First-principles data

| compound | space group | system | method | remark | result | observed |
|---|---|---|---|---|---|---|
| HfTaAu | P4/nmm, tetragonal | - | MACE-MPA-0 (machine-learned potential) | - | elastic constant C44 78.19 GPa; Poisson's ratio (Hill average) 0.342; longitudinal speed of sound in a polycrystal 3.921 km/s; transverse speed of sound in a polycrystal 1.923 km/s; elastic Debye temperature 241.1 K | - |
| SrCa₂Ag | P4mm, tetragonal | - | PBEsol | - | density of states within about 0.2 eV of the Fermi level 0.952 states/eV per atom; mean Fermi velocity 3.364 10⁵ m/s; Drude plasma energy (mean over directions) 3.464 eV; Drude plasma energy (in the basal plane) 3.337 eV; Drude plasma energy (along c) 3.704 eV; resistivity times mean free path, ρλ (mean over directions) 20.31 10⁻¹⁶ Ω m² | - |
| ordered Zr₀.₂₅Ti₀.₇₅C | Cmmm, orthorhombic | - | r2SCAN | - | electron-phonon coupling constant λ 0.220; electrons' mean free path at 300 K 18.87 nm | - |
| MgO₂ | Pa3̄, cubic | ε_biax = -0.5% in the (001) plane | PBEsol | - | lowest optical phonon at the zone centre (negative if imaginary) 216.7 cm⁻¹; mean electronic relative permittivity 3.021; long-wavelength refractive index (mean over directions) 1.738 | - |
| rutile OsO₂ | - | shear strain of +3.6% between the [110] and [001] directions | HSE06 | - | density of states within about 0.2 eV of the Fermi level 0.183 states/eV per atom | - |
| cooperite (PtS) | - | pressure: 3 GPa | LDA | - | calculated band gap 0.52 eV | PtS (P42/mmc) at ambient pressure: optical gap 0.8 eV (300 K, direct) |
| ordered Sn₀.₂₅Si₀.₇₅ | Imm2, orthorhombic | uniaxially strained by -1.6% along [001] | CHGNet 0.3.0 (machine-learned potential) | - | volume 23.8 Å³/atom | - |
| TlNaCdSnS₄ | I4̄, tetragonal | - | r2SCAN | - | lowest optical phonon at the zone centre (negative if imaginary) 40.92 cm⁻¹ | - |
| Sr₂ZnO₃ | Pnma, orthorhombic | - | r²SCAN50 | - | calculated smallest direct gap 7.564 eV | - |
| LiAgGa₂S₄ | I4̄, tetragonal | - | r²SCAN+D3(BJ)-ATM | - | formation energy -0.97 eV/atom | - |
| Li4Sr3SnPbN6 | Cm | - | optB88-vdW | doubtful | hole mass (harmonic mean over directions) 0.593 m_e | - |
| Li₂TiTeO₆ | Fm3̄m, cubic | - | PBEsol | without LO-TO splitting | highest zone-center phonon frequency 921 cm-1 | - |
| Ca4CoCuAg2N2 | I4/mmm | - | optB88-vdW+SOC | - | net magnetic moment 0.13 μB/atom | - |
| Na2LiInCl6 | R3 | - | r2SCAN | - | volume 25.2 Å³/atom | - |
| Sr₃Hg₂Mg₂P₄ | P3̄m1, trigonal | - | PBEsol | - | lowest optical phonon at the zone centre (negative if imaginary) 45.03 cm⁻¹ | - |
| Rh₂Ga₂Ge | P3̄m1, trigonal | - | HSE06 | - | lowest optical phonon at the zone centre (negative if imaginary) 122.2 cm⁻¹ | - |
| Ti₃TaNb₂W₃Al₃ | Cmm2, orthorhombic | - | HSE06 | - | density of states within about 0.4 eV of the Fermi level 0.389 states/eV per atom; energy of mixing from TiNbWAl and TiTaWAl in the P4mm structure 0.152 meV/atom | - |
| Ru3As10P2 | P-1 | - | r2SCAN | doubtful | hole mass (harmonic mean over directions) 0.509 m_e | - |
| α-Ti | P63/mmc | -1% uniaxial strain along [0001] | GFN1-xTB (tight binding) | - | energy relative to the unstrained cell 0.644 meV/atom; uniaxial stress, positive in tension -1.737 GPa | - |
| BaAgAl3 | I4mm | on the lattice of BaAgGa3 | HSE06 | - | density of states within about 0.2 eV of the Fermi level 0.379 states/eV per atom | - |
| Mo | - | - | revTPSS | - | density of states within about 0.4 eV of the Fermi level 0.652 states/eV per atom; Drude plasma energy (mean over directions) 8.631 eV; resistivity times mean free path, ρλ (mean over directions) 6.086 10⁻¹⁶ Ω m² | plasma energy 7.5 eV; Mo (Im-3m): product of resistivity and mean free path 6.2 10⁻¹⁶ Ω m² (film, 295 K, by Fuchs' model, Fuchs-Sondheimer fit of resistivity against thickness) |
| Pd₅Ge | C2/m, monoclinic | - | HISS | - | density of states within about 0.2 eV of the Fermi level 0.317 states/eV per atom | - |
| A15 Cr₃Pt | - | pressure: 1.5 GPa | r2SCAN | - | density of states within about 0.2 eV of the Fermi level 1.431 states/eV per atom | - |
| TiTaNbC₃ | P4mm, tetragonal | - | LDA | - | density of states within about 0.4 eV of the Fermi level 0.307 states/eV per atom | - |
| Al2Sn4O11 | P-1 | - | rVV10 | - | formation energy -2.09 eV/atom | - |
| TaIr₂In | I4/mmm, tetragonal | - | PET-OMAD-S (machine-learned potential) | - | lowest optical phonon at the zone centre (negative if imaginary) 96.04 cm⁻¹ | - |
| SrSnS₂ | R3̄m, rhombohedral | - | r2SCAN | - | density 4.234 g/cm³; mean distance to the nearest neighbour 2.975 Å; lattice constant a 4.215 Å; lattice constant c 20.68 Å; mean distance from the Sn site to its 6 nearest neighbours 2.968 Å | - |
| Al4As3Bi | P-43m | on the lattice of Ga4As3Bi | HSE06 | - | lowest optical phonon at the zone centre (negative if imaginary) 73.95 cm⁻¹ | - |
| RuCu3 | P-6m2 | - | LDA | - | volume 11.7 Å³/atom | - |
| NbPt | Amm2, orthorhombic | - | HSE06 | - | volume 16.4 Å³/atom | - |
| ordered Mo₀.₂₅W₀.₇₅O₃ | P1, triclinic | - | PET-OMat-S (machine-learned potential) | - | transverse speed of sound in a polycrystal 3.050 km/s; elastic Debye temperature 407.4 K | - |
| InGa₂Al₃Sb₆ | P3m1, trigonal | ε_biax = +2% in the (112̄0) plane | r2SCAN | without LO-TO splitting | highest zone-center phonon frequency 316 cm-1 | - |